Calculated properties

Compound & Space group & System & Theory & Cell volume per atom [Å³/atom] & measured \\
\hline
Cu2GeTe3 & Cm & Imm2 order & r2SCAN & 26.8 & - \\
C16H10ZnN4O2 & P-1 & at 2 GPa & rVV10 & 9.0 & - \\
orthorhombic ordered Cd$_{0.5}$Mg$_{0.5}$S & Cmc2$_{1}$, orthorhombic & - & CHGNet 0.3.0 (machine-learned potential) & 23.0 & - \\
tetragonal MnBr$_{2}$ (manganese(II) bromide) & P4/nbm, tetragonal & - & PBEsol & 24.5 & - \\
orthorhombic SeO$_{2}$ (selenium dioxide) & P2$_{1}$2$_{1}$2$_{1}$, orthorhombic & pressurized to 2 GPa & PET-OMAD-S+D3(BJ) (machine-learned potential) & 12.9 & SeO2 (P42/mbc) at ambient pressure: volume = 14.75 Å³/atom (286 K, diffraction) \\
trigonal BaMoBiO$_{6}$ & P312, trigonal & - & PBEsol & 16.5 & - \\
AgBiS2 & P4mm & - & PBEsol & 22.1 & AgBiS2 (P-3m1): volume = 22.79 Å³/atom (diffraction) \\
trigonal NiAu$_{2}$InBi & P3m1, trigonal & - & PBEsol & 22.2 & - \\